L21 MnCo<sub>2</sub>Si by DFT-PBEsol → volume 11 Å³/atom; vs experiment: volume = 11.09 Å³/atom (diffraction)
Cd<sub>2</sub>SeTe (P-4m2, no. 115), P atom occupying a Te lattice site, under -2.4% of biaxial strain in the (001) plane, 1 in 8 by DFT-PBEsol → lattice constant a 4.351 Å, lattice constant c 6.388 Å, mean distance from the doped site to its 4 nearest neighbours 2.486 Å, change in volume per atom -1.384 %
GeSi<sub>3</sub> (P3m1, no. 156), neutral Si monovacancy (next to 1 Ge and 3 Si), 72-atom cell, Si-rich by PET-OMat-S (machine-learned potential) → defect formation energy 3.3 eV
Li<sub>2</sub>TaNbO<sub>6</sub> (R3, no. 146), Hf atom occupying a Nb lattice site, 1 in 4 by DFT-PBEsol → net spin moment of the cell 0.999 μB, largest spin moment on one atom 0.095 μB
Ga<sub>10</sub>AlSbP<sub>12</sub> (P1, no. 1) by GFN1-xTB (tight binding) → shear modulus (Hill average) 24.18 GPa, Young's modulus (Hill average) 64.29 GPa, highest zone-centre vibration of the computed cell 397.6 cm⁻¹, energy of mixing from Ga5AlP6 and Ga5SbP6 in the Cm structure 5.753 meV/atom, Poisson's ratio (Hill average) 0.330, longitudinal speed of sound in a polycrystal 5.063 km/s
CoNiGeSi (Pmn2<sub>1</sub>, no. 31), Ga atom occupying a Co lattice site, 25% Ga by r2SCAN+rVV10 → density of states within about 0.4 eV of the Fermi level 0.332 states/eV per atom
YScIn<sub>2</sub>N<sub>4</sub> (R3m, no. 160), Ba atom occupying an Y lattice site, 1 in 4 by DFT-PBEsol → lattice constant a 3.337 Å, lattice constant c 32.32 Å, mean distance from the doped site to its 6 nearest neighbours 2.550 Å, change in volume per atom 2.744 %
Mg<sub>3</sub>H<sub>4</sub>O<sub>5</sub> (P-3m1, no. 164), neutral H monovacancy (site 2 of 2), 48-atom cell by rev-vdW-DF2 (remark: doubtful: the moment doesn't fit the electron count, so bands are partly filled on this k-mesh) → net spin moment of the cell 0.750 μB, largest spin moment on one atom 0.403 μB
δ-TiN by DFT (LDA) → density of states within about 0.2 eV of the Fermi level 0.424 states/eV per atom, mean Fermi velocity 7.006 10⁵ m/s
NiS (P4<sub>2</sub>/mmc, no. 131), neutral S monovacancy, 32-atom cell, S-rich by PET-OMAD-S (machine-learned potential) → defect formation energy 3.2 eV
MoP (P-6m2), S substituting for P, 12.5% S by DFT-PBE → lattice constant a 3.246 Å, lattice constant c 3.183 Å, mean distance from the doped site to its 6 nearest neighbours 2.459 Å, change in volume per atom 0.056 %
SnPtS2Se2 (C2/m) by SevenNet-0+D3(BJ) (machine-learned potential) → bulk modulus 35 GPa